{"formula": "Zn2SiO4", "sg": "I-42d", "xc": "MACE-MPA-0+D3(BJ) (machine-learned potential)", "average volume per atom [A^3/atom]": 12, "experiment": "Zn2SiO4 (R-3): volume 12.46 Å³/atom (diffraction)"}
{"formula": "C1 Ge2 Si3", "sg": "No. 156", "xc": "PBEsol", "average volume per atom [A^3/atom]": 17}
{"formula": "Al2 As5 In5 P2", "sg": "No. 160", "case": "+2% [0001] uniaxial strain", "xc": "PBEsol", "remark": "doubtful: the gap is so narrow that the bands may be crossed or inverted", "theoretical minimum direct band gap [eV]": 0.043}
{"formula": "Bi2 Se1 Te2", "case": "two-dimensional (2D) nanosheet, isotropic in-plane strain of +1.6%", "xc": "PBEsol", "electron affinity [eV]": 4.8}
{"formula": "Ca2RuNbO6", "sg": "P4/mmm", "case": "at 1.5 GPa", "xc": "r2SCAN", "near-Fermi-level density of states (DOS, window half-width ≈ 0.2 eV) [states/eV per atom]": 0.138, "degree of spin polarisation around E_F [%]": -95.10, "max. atomic spin moment m_s [μ_B]": 0.615}
{"formula": "rock-salt AlSb", "sg": "Fm-3m", "xc": "LDA", "near-Fermi-level density of states (DOS, window half-width ≈ 0.4 eV) [states/eV per atom]": 0.543}
{"formula": "Pt1 Si4 Ti2 Zr1", "sg": "No. 6", "case": "+1.5% [010] uniaxial strain", "xc": "PBE", "theoretical VBM–CBM gap [eV]": 0.0}
{"formula": "BaCr2Fe2O7", "sg": "R32", "xc": "r2SCAN", "max. atomic spin moment m_s [μ_B]": 3.870}
{"formula": "Pb1 Se2 Sn1", "sg": "No. 160", "xc": "rev-vdW-DF2", "remark": "doubtful: the gap is so narrow that the bands may be inverted", "conduction-band effective mass [m0]": 0.34}
{"formula": "Hf6CoNi3Si6", "sg": "Cm", "case": "-0.75% biaxial strain in the (001) plane", "xc": "PET-OMat-S (machine-learned potential)", "average volume per atom [A^3/atom]": 15}
{"formula": "FeNi", "sg": "R-3m", "xc": "MEAM (force field)", "average volume per atom [A^3/atom]": 11, "experiment": "FeNi (P4/mmm): volume 11.49 Å³/atom (diffraction)"}
{"formula": "Li3YBr6", "sg": "Fm-3m", "xc": "PBEsol", "remark": "doubtful", "hole eff. mass (directional harmonic avg.) [m0]": 1.143}
{"formula": "S3 Te1 W2", "sg": "No. 44", "case": "+1% [100] uniaxial strain", "xc": "rev-vdW-DF2", "average volume per atom [A^3/atom]": 20}
{"formula": "Bi2 Se2 Te1", "case": "two-dimensional (2D) nanosheet, isotropic in-plane strain of -1.6%", "xc": "r2SCAN", "electron affinity [eV]": 4.3}
{"formula": "W3MoO12", "sg": "P4/mmm", "xc": "PBEsol", "bulk elastic modulus [GPa]": 241}
{"formula": "ZrVN2", "sg": "P3m1", "case": "on the lattice of NbVN2", "xc": "PET-OMAD-S (machine-learned potential)", "frequency of the lowest Γ-point optical mode (negative values denote imaginary frequencies) [cm^-1]": 79.59}
{"formula": "Ga3 In1 Te4", "sg": "No. 156", "case": "-1.6% (0001) biaxial strain", "xc": "LDA", "remark": "doubtful: the gap is so narrow that the bands may be inverted", "conduction-band effective mass [m0]": 0.31}
{"formula": "NiO", "sg": "R-3m", "xc": "LDA+U", "max. atomic spin moment m_s [μ_B]": 1.693, "experiment": "ordered moment 2 μB (rhombohedral, for Ni, neutron diffraction)"}
{"formula": "In2GaAsSb2", "sg": "P3m1", "case": "+2% uniaxial strain along [1-100]", "xc": "PBE", "remark": "without LO-TO splitting", "highest phonon wavenumber at q = 0 (without LO–TO splitting) [cm^-1]": 200}
{"formula": "O8 Si3 Zr1", "sg": "No. 156", "xc": "BLYP", "hole eff. mass (directional harmonic avg.) [m0]": 1.721}
{"formula": "Ag1 H8 Li3 N4", "sg": "No. 82", "case": "+3% (001) biaxial strain", "xc": "revTPSS", "theoretical minimum direct band gap [eV]": 2.206}
{"formula": "Hf1 Mo1 Si5 W2", "sg": "No. 8", "xc": "PET-MAD-S 1.6 (machine-learned potential)", "heat of formation [eV/atom]": -0.2}
{"formula": "Au1 Ge1 Sc1", "sg": "No. 216", "xc": "PBE", "lattice parameter a [Å]": 6.285, "density [g/cm3]": 8.416, "nearest-neighbor distance averaged over all atoms [Å]": 2.721}
{"formula": "Cd3 S2 Se1", "sg": "No. 156", "case": "+1.5% biaxial strain parallel to (0001), zero out-of-plane strain", "xc": "PBE", "conduction-band effective mass [m0]": 0.09}
{"formula": "Mo3 Re1 S8", "sg": "No. 187", "case": "at a pressure of 3 GPa", "xc": "GFN1-xTB (tight binding)", "remark": "doubtful: it relaxed to a cell whose proportions differ from the given one's by over 8%", "theoretical VBM–CBM gap [eV]": 0.0}
{"formula": "La1 Na1 O6 Ru2", "sg": "No. 121", "case": "+1.6% (001) biaxial strain", "xc": "SevenNet-0 (machine-learned potential)", "energy difference ΔE with respect to the unstrained lattice [meV per atom]": 2.939, "average in-plane stress (σ_xx + σ_yy)/2 (tensile > 0) [GPa]": 2.379}
{"formula": "Ba2 O6 Sn1 Zr1", "sg": "No. 123", "case": "+2.4% (001) biaxial strain", "xc": "r2SCAN", "conduction-band effective mass [m0]": 0.31}
{"formula": "S4 Sn1 V1", "sg": "No. 164", "xc": "r2SCAN", "remark": "doubtful: it includes the strain energy of another functional's geometry", "heat of formation [eV/atom]": -0.7}
{"formula": "Bi2 Sc3 Ta3", "sg": "No. 38", "case": "at a pressure of 2 GPa", "xc": "LDA", "average volume per atom [A^3/atom]": 20}
{"formula": "Hf1 S6 Sn1 Zr1", "sg": "No. 156", "xc": "rev-vdW-DF2", "remark": "doubtful: it includes the strain energy of another functional's geometry", "heat of formation [eV/atom]": -1.4}
{"formula": "Ba1 F6 Sn1", "sg": "No. 148", "case": "-0.75% (0001) biaxial strain", "xc": "r2SCAN", "out-of-plane strain ε_⊥ for the (0001) orientation [%]": 0.212}
{"formula": "S", "sg": "No. 154", "xc": "LDA", "theoretical VBM–CBM gap [eV]": 1.8, "experiment": "S (Fddd): band gap 2.5 eV"}